First-principles data

PBE+D3(BJ) run on HfZrVTe6 (P3m1), +4.5% uniaxial strain along [1-100], other dimensions held finished: computed band gap = 0.00 eV
PBE run on Al3NO3 (R-3m), uniaxial [0001] strain of +2% finished: computed band gap = 3.99 eV
GW (G0W0 from PBE) run on wurtzite LiBr (P63mc), -1.5% uniaxial strain along [1-100] finished: computed band gap = 7.39 eV [observed: unstrained LiBr (NaCl structure, Fm-3m): band gap = 7.6 eV]
RPBE run on TaCrP8 (C2), (001) in-plane biaxial strain of -1% finished: computed band gap = 0.00 eV
PBEsol run on Zr3NbN4 (Pm-3m) finished: computed band gap = 0.00 eV
TPSS run on Sc2CO (R-3m), at the lattice parameters of In2CO finished: computed band gap = 0.00 eV
GW (G0W0 from PBE) run on Al3PAsSb (P3m1) finished: computed band gap = 1.11 eV
PBE0@PBE run on tetragonal ZnF2 finished: computed band gap = 6.81 eV [observed: band gap = 7.0 eV]
PBEsol run on Hf3ZrO8 (P-4m2), -1.5% biaxial strain in the (100) plane finished: computed band gap = 4.12 eV
HSE06 run on Pb2SnTiO6 (R3m) finished: computed band gap = 4.05 eV
rSCAN run on TiTaC2 (R-3m), uniaxial [0001] strain of +2% finished: computed band gap = 0.00 eV
PBE run on Cu2CoAl (P3m1) finished: computed band gap = 0.00 eV
HSE06 run on SiGe (R3m), -1% biaxial strain in the (11-20) plane finished: computed band gap = 0.91 eV [observed: Si0.5Ge0.5 (alloy, amorphous): optical gap = 1.45 eV (film, hydrogenated a-Si,Ge:H, about 50 at.% Ge, glow discharge, Tauc plot)]
GW (G0W0 from PBE) run on KMgScN2 (P-4m2), uniaxial [001] strain of +2.4% finished: computed band gap = 2.52 eV
PBEsol run on HfSiC2 (P63mc) finished: computed band gap = 0.96 eV
HSE06@PBE run on moschelite (HgI) (I4/mmm), uniaxial [100] strain of +0.75% finished: computed band gap = 2.18 eV [observed: HgI (I4/mmm): band gap = 2.37 eV (at 300 K, by optical absorption, on a single crystal)]